Simulation summary

Formula; Space group; Case; Functional; Remark; Result; experimental value
GaBNAs; P3m1, trigonal; lattice fixed to that of AlBNAs; PW91; -; density of states within about 0.2 eV of the Fermi energy 0.209 states/eV per atom; -
Ga3AlN4; P3m1; +1% biaxial strain in the (10-10) plane; GW (G0W0@PBE); -; computed Eg^dir 3.396 eV; Ga3AlN4 (alloy, P63mc): band gap = 3.95 eV (film, 106 nm, 300 K, spectroscopic ellipsometry)
cubic Laves phase YAl2; -; -; MACE-MPA-0 (machine-learned potential); -; compression modulus 71 GPa; bulk modulus = 80 GPa
ScGaAl2O6; P-3m1, trigonal; -; PBE; -; elastic-constant Debye temperature TD 738.3 K; -
V4Ni3AgO12; C2/m, monoclinic; -; PBE+U; -; "cell parameter a 10.38 Å; b-axis lattice constant 7.441 Å; c lattice constant 7.374 Å; β (conventional cell) 134.3 °"; -
ZrTi2MoN4; R3m, rhombohedral; external pressure of 3 GPa; revPBE; -; density of states within about 0.2 eV of the Fermi energy 0.458 states/eV per atom; -
Rb2LiTe3; Cmcm; -; PET-OMat-S (machine-learned potential); without LO-TO splitting; highest phonon wavenumber at q = 0 (without LO–TO splitting) 372 cm^-1; -
YPaO4; I41/amd, tetragonal; +4.5% biaxial (001) strain at constant perpendicular cell length; PBEsol; -; total (electronic + ionic) dielectric constant 34.8; -
WO2; P21/c, monoclinic; lattice fixed to that of ZrO2; r2SCAN; -; "mean NN distance 2.082 Å; average distance from the W site to its 7 nearest neighbors 2.156 Å"; -
HfCl4; P2/c, monoclinic; +2% uniaxial strain parallel to [100]; HSE06@PBE; -; computed Eg^dir 5.466 eV; -
Ga3AlAs4; P-4m2; +1% biaxial strain in the (001) plane; r2SCAN+D3(BJ); -; volume 22.7 Å3/atom; -
Ti3CN2; Immm, orthorhombic; -; PET-OMAD-S (machine-learned potential); -; volume 9.5 Å3/atom; -
Ru2TiAl3; Pmmm; on the lattice of Ru2CoAl3; LDA; -; density of states within about 0.4 eV of the Fermi energy 0.571 states/eV per atom; -
TaTi3Si4; Pmmm, orthorhombic; ε_biax = -2.4% in the (100) plane; LDA; -; volume 13.9 Å3/atom; -
KLiSnN2; P-4m2; +1% biaxial strain in the (100) plane, other dimensions held; PBEsol; -; "hole conductivity effective mass (directional harmonic mean) 1.837 m_e; elastic strain energy 1.184 meV per atom; mean in-plane normal stress in the tension-positive convention 1.309 GPa"; -
W3VS7Se; P3m1, trigonal; -; PBE+rVV10L; doubtful: it includes the strain energy of another functional's geometry; formation energy -0.86 eV per atom; -
InBPAs; R3m; -; PBEsol; without LO-TO splitting; highest phonon wavenumber at q = 0 (without LO–TO splitting) 711 cm^-1; -
Rb2AgInCl6 double perovskite; -; -; r2SCAN; -; electron effective mass m* 0.30 m_e; -
ordered Ge0.5Si0.5CrTe3; R3, rhombohedral; strained +2.25% in shear between [1-100] and [11-20]; LDA; -; computed Eg 0.24 eV; -
ordered Mg2Sn0.5Si0.5O4; F-43m, cubic; -; PBE+D3; -; volume 10.8 Å3/atom; -
ordered Ba0.5Sr0.5TiO3; Amm2, orthorhombic; ε_biax = +3% in the (001) plane; PBE; -; volume 13.5 Å3/atom; -
Co2Ni2Cu; R3m, rhombohedral; ε_biax = -0.75% in the (0001) plane; PBE; -; "density of states within about 0.2 eV of the Fermi energy 1.000 states/eV per atom; spin polarization near the Fermi level -67.11 %; maximum site-projected spin moment 1.634 μ_B"; -
rutile TiO2; -; -; r2SCAN; -; formation energy -3.32 eV per atom; formation enthalpy = -944 kJ/mol (rutile, 298 K)
ordered In0.8Ga0.2Sb0.2As0.8; I-4m2, tetragonal; -; PBEsol; -; volume 28.3 Å3/atom; -